DFT results

When GaMo4S8 [F-43m] is calculated with r2SCAN-L, the volume per atom is 18.1 Å³/atom. Measurements on it find a volume of 17.77 Å³/atom (diffraction).
We ran HSE06 on MoSi2-type OsAl2 and found that its volume per atom is 13.7 Å³/atom.
When Y2Mo4O15 [P21/c] is calculated with optB86b-vdW, the volume per atom is 15.8 Å³/atom. In the lab, it shows a volume of 15.79 Å³/atom (293 K, diffraction).
We ran optB86b-vdW on EuCd2P2 [P-3m1] and found that its volume per atom is 22.6 Å³/atom.
We ran PBE0 on CsLiSO4 [Pnma] and found that its volume per atom is 16.6 Å³/atom. Experimentally, it has a volume of 16.19 Å³/atom (diffraction).
We ran r2SCAN on CeRh3 [Pm-3m] and found that its volume per atom is 16.4 Å³/atom. In experiments on it, the volume is 16.28 Å³/atom (diffraction).
When tetragonal LaOCl [P4/nmm] is calculated with PBE, the volume per atom is 19.9 Å³/atom. In experiments on LaOCl (P4/nmm), the volume is 19.47 Å³/atom (293 K, diffraction).
When olivine LiFePO4 is calculated with r2SCAN+rVV10, the volume per atom is 10.2 Å³/atom. As measured, LiFePO4 (Pnma) has a volume of 10.40 Å³/atom (293 K, diffraction).